Formula, Symmetry, Case, Functional, Remark, Result, experiment
hexagonal GdGa2, P6/mmm, -, PBEsol, -, calculated band gap 0.00 eV, -
hexagonal Zr2CuAs2, P63/mmc, -, HSE06, "doubtful: the average over energy may be far from the value at the Fermi level itself, and can even change the other way", density of states within about 0.4 eV of the Fermi level 0.381 states/eV per atom, -
Ti2Pd3Pt3, R-3m, 1 + 1 superlattice, PBEsol, "doubtful: the average over energy may be far from the value at the Fermi level itself, and can even change the other way", density of states within about 0.4 eV of the Fermi level 0.699 states/eV per atom, -
trigonal WMoAsPBr2, P3m1, 2:2 superlattice, r2SCAN+D3(BJ), -, density 7.642 g/cm³; mean distance to the nearest neighbour 2.529 Å; lattice constant a 3.254 Å; lattice constant c 25.86 Å; mean distance from As to its 3 nearest neighbours 2.542 Å; mean distance from P to its 3 nearest neighbours 2.448 Å, -
tetragonal BaNiRuGe2, I-4m2, -, AM05, doubtful: it includes the strain energy of another functional's geometry, formation energy -0.45 eV/atom, -
beta-cristobalite-type GeO2, I-42d, -, GW (G0W0 from r2SCAN), -, calculated band gap 7.06 eV, "GeO2 (rutile, P42/mnm): band gap = 4.6 eV (single crystal, spectroscopic ellipsometry)"
tetragonal WPtCu, P4/nmm, -, PBEsol, -, volume 14.0 Å³/atom, -
orthorhombic TaNiPt, Amm2, 1:1 superlattice, EAM (force field), -, bulk modulus 173 GPa, -
CoRhIn4, Pmmm, 2 + 2 superlattice, r2SCAN, -, density 8.486 g/cm³; mean distance to the nearest neighbour 2.684 Å; lattice constant a 2.967 Å; lattice constant b 4.534 Å; lattice constant c 18.07 Å; mean distance from Rh to its 10 nearest neighbours 2.780 Å, -
monoclinic LaCN2Cl, P21/m, -, PBEsol, doubtful, hole mass (harmonic mean over directions) 0.859 m_e, -
tetragonal Mn2Fe4SiGe, P4/mmm, 1:1 superlattice, PET-OMat-S (machine-learned potential), -, bulk modulus 164 GPa, -
tetragonal AgGaS2, P-4m2, -, HSE06, -, elastic constant C44 29.49 GPa; Poisson's ratio (Hill average) 0.337; longitudinal speed of sound in a polycrystal 4.589 km/s; transverse speed of sound in a polycrystal 2.276 km/s; elastic Debye temperature 272.7 K, "AgGaS2 (I-42d): Poisson's ratio = 0.37, Debye temperature = 255 K (single crystal)"
hexagonal BaSrAu2Si2, P-6m2, 2:2 superlattice, PBEsol, -, volume 25.0 Å³/atom, -
cubic Y3HfO, Pm-3m, -, PBEsol, -, volume 21.5 Å³/atom, -
tetragonal Ti2Cu3, P4/nmm, -, PBEsol, -, volume 13.4 Å³/atom, volume = 13.67 Å³/atom (diffraction)
trigonal Ba2AlGaSn2H2, P3m1, 1:1 superlattice, r2SCAN+D3(BJ), -, electron effective mass 0.08 m_e, -
orthorhombic Au3InBiSb, Cmme, 2:2 superlattice, r2SCAN, -, density 11.99 g/cm³; mean distance to the nearest neighbour 2.814 Å; lattice constant a 5.754 Å; lattice constant b 17.33 Å; lattice constant c 11.51 Å; mean distance from Sb to its 6 nearest neighbours 2.851 Å, -
hexagonal FrCdAs, P-6m2, -, r2SCAN-L, -, formation energy -0.45 eV/atom, -
monoclinic AuInGeSe2S2, C2, 1:1 superlattice, r2SCAN, doubtful: it includes the strain energy of another functional's geometry, formation energy -0.38 eV/atom, -
cubic Ti3Zn, Pm-3m, -, r2SCAN, -, formation energy -0.12 eV/atom, -
PbSnSe2, -, "sheet, two layers, turned 180°, Pb over Se", rVV10, doubtful, work function 5.59 eV, -
ZnSe, P42/mnm, -, r2SCAN, -, formation energy -0.79 eV/atom, ZnSe (F-43m): formation enthalpy = -163 kJ/mol (298 K)
tetragonal MgPbP2, I-42d, -, HSE06, -, calculated band gap 1.15 eV, -
rhombohedral CrGeO2, R-3m, -, PET-OMat-S (machine-learned potential), -, bulk modulus 132 GPa, -